Computed values

1. Mg4In3Ge (space group P4/mmm): PBEsol average volume per atom 21.3 Å³ per atom
2. AgHBr2 (space group I4/mcm): r²SCAN average volume per atom 20.7 Å³ per atom
3. NaLaZr2O6 (space group R3), -1.5% uniaxial strain along [1-100]: PET-MAD-S 1.6 (machine-learned potential) average volume per atom 13.5 Å³ per atom
4. LiYbSe2 (space group R-3m): HSEsol average volume per atom 21.4 Å³ per atom
5. AlNbO4 (space group P21212), -1% biaxial strain in the (100) plane: optPBE-vdW average volume per atom 10.3 Å³ per atom
6. ordered Sn0.6Si0.4 (space group R3m): N12 average volume per atom 28.2 Å³ per atom
7. C4HN5 (space group P21/c), at a pressure of 6 GPa: rVV10 average volume per atom 10.0 Å³ per atom; vs observed: C4HN5 (P21/c) at ambient pressure: volume 12.52 Å³/atom (110 K, diffraction)
8. PdNi5Te6Se2 (space group R3m), at a pressure of 1.5 GPa: r²SCAN average volume per atom 20.8 Å³ per atom
9. Ba3ZrTi2O9 (space group Pmm2), +2% biaxial strain in the (010) plane: r²SCAN average volume per atom 14.1 Å³ per atom
10. La2CoAg (space group P21/m), -0.75% [010] uniaxial strain: r²SCAN average volume per atom 25.3 Å³ per atom
11. triclinic CaGe2O5, at a pressure of 3 GPa: r²SCAN average volume per atom 11.2 Å³ per atom; vs observed: CaGe2O5 (P-1) at ambient pressure: volume 11.35 Å³/atom (diffraction)
12. TaSe5 (space group Cmcm), (100) in-plane biaxial strain of +0.5%: r2SCAN+D3(BJ) average volume per atom 24.9 Å³ per atom
13. Ir5CuAl4 (space group P4/mmm), -1% biaxial strain in the (001) plane: MACE-MPA-0 (machine-learned potential) average volume per atom 13.4 Å³ per atom
14. BaLaKS3 (space group Cmcm): r²SCAN (remark: doubtful: the cell's symmetry or starting geometry may have kept it from a lower structure) average volume per atom 53.1 Å³ per atom
15. Fe7Pt (space group I4/mmm): r2SCAN+rVV10 average volume per atom 12.2 Å³ per atom
16. BaIn2O4 (space group R-3m): r2SCAN+rVV10 average volume per atom 17.1 Å³ per atom; vs observed: BaIn2O4 (P21/c): volume 14.68 Å³/atom (diffraction)
17. Ti5WCo4 (space group P4/mmm), at a pressure of 10 GPa: r²SCAN average volume per atom 12.9 Å³ per atom
18. Hf2SSeTe2 (space group Pmm2), at 2 GPa: BEEF-vdW average volume per atom 27.9 Å³ per atom
19. HgZn2Te3 (space group Imm2): PET-OMAD-S (machine-learned potential) average volume per atom 30.0 Å³ per atom
20. chromium hexafluoride (CrF6) (space group R-3), (11-20) in-plane biaxial strain of +1.5%: LDA average volume per atom 11.0 Å³ per atom
21. V9MoW (space group Cm), at a pressure of 4.5 GPa: r²SCAN average volume per atom 13.5 Å³ per atom
22. TiSi2O6 (space group C222): PBEsol average volume per atom 15.7 Å³ per atom
23. In4Al3Sb2As5 (space group R3m): PET-OMat-S (machine-learned potential) average volume per atom 28.8 Å³ per atom
24. Ag7Cu2 (space group I4/mmm): r²SCAN average volume per atom 16.0 Å³ per atom